DFT results

| crystal | symmetry | case | functional | remark | calculated electronic band gap [eV] | measured |
|---|---|---|---|---|---|---|
| LiBiCl2Br2 | Cmmm | sheet, 3 layers | r2SCAN+rVV10 | - | 3.04 | - |
| TaSn2S5Te | - | sheet | PBE | - | 0.00 | - |
| zinc-blende InP | F-43m | (110) facet, 8.4 Å film | HSE06@PBE | - | 1.93 | bulk InP (sphalerite, F-43m): band gap 1.35 eV (at Γ) |
| BN | - | nanosheet | GLLB-SC | - | 7.87 | - |
| Mo₂NbTaSe₈ | Pmm2 | - | GFN1-xTB (tight binding) | doubtful: it relaxed to a cell whose proportions differ from the given one's by over 8% | 0.00 | - |
| InAlZnO4 | R3m | - | PW91 | - | 1.90 | - |
| LuY₃O₆ | R3 | - | PBE | - | 4.49 | - |
| rutile-type ZrO₂ | - | (001) facet, 6.5 Å film | HSE06@PBE | - | 5.93 | bulk ZrO2 (phase not stated): band gap 5.8 eV (indirect) |
| half-Heusler ZnLiAs | F-43m | - | HSE06@PBE | - | 1.33 | band gap 1.51 eV |
| SnTiSe₃S | - | nanosheet | HSE06 | - | 0.00 | - |
| α-cristobalite SiO₂ | P4₁2₁2 | - | PBE+D3 | - | 5.81 | SiO2 (phase not stated): band gap 9.0 eV (300 K) |
| MgCdZnTe3 | P3m1 | - | PBEsol+D3 | - | 0.82 | - |
| β-InSe | P63/mmc | sheet, 3 layers | LDA | - | 0.70 | bulk InSe (P63/mmc): band gap 1.28 eV |
| AuPtNb₆ | Pm-3 | - | PBE | - | 0.00 | - |
| SnGeSb4Se8 | - | sheet | PBE+D3(BJ) | doubtful: so small a gap may close between the k-points | 0.05 | - |
| Ga₂NAs | Pmn2₁ | - | r²SCAN | - | 0.00 | - |
| rutile MnF₂ | P4₂/mnm | (001) facet, 8.3 Å film | PBEsol+U | not the ground state | 2.86 | bulk MnF2 (rutile, P42/mnm): band gap 9.0 eV |
| Al₄CdMgO₈ | F-43m | - | HSE06@PBE | - | 5.29 | - |
| Li2TaNbO6 | C2 | - | PBEsol | - | 3.60 | - |
| Si5GeN8 | R-3m | - | PBE+D3 | - | 2.38 | - |
| GaSb | - | thin film exposing the (110) face, about 11 Å thick, with P for the outermost Sb | PBE0@PBE | - | 1.30 | - |
| epsilon-Ag3Sn | Pmmn | (100) surface, 4.9 Å film | RPBE | - | 0.00 | bulk Ag3Sn (Pmmn): band gap 0 eV (a metal, no gap) |
| SnSiGe2O8 | Pmmm | - | HSE06 | - | 3.46 | - |
| Ga₃AlP₄ | P-43m | - | PBE0@PBE | - | 2.89 | - |
| Lu₂Si₂O₇ | C2/m | (110) facet, 5.3 Å film | HSE06@PBE | - | 5.34 | bulk Lu2Si2O7 (C2/m): optical gap 7.15 eV (10 K, exciton peak in synchrotron VUV luminescence excitation) |
| ZrHf₂S₃Se₃ | Cm | nanosheet, 2 layers | HSE06@PBE | - | 1.45 | - |
| Ni₂GeSi | Pmm2 | - | RPBE | - | 0.00 | - |
| GeSiO₄ | Cmmm | - | PBEsol | - | 3.05 | - |
| Pt₄NiY | Cmmm | - | LDA | - | 0.00 | - |
| NaKRb₂S₆ | Cm | - | HSE06@PBE | - | 2.37 | - |
| Ga₂BaAs₂ | P2₁/c | (010) facet, 19.7 Å film | HSE06@PBE | - | 1.42 | - |
| Na3As-type Rb3As | P63/mmc | (0001) surface, 10.9 Å film | r²SCAN | - | 0.27 | - |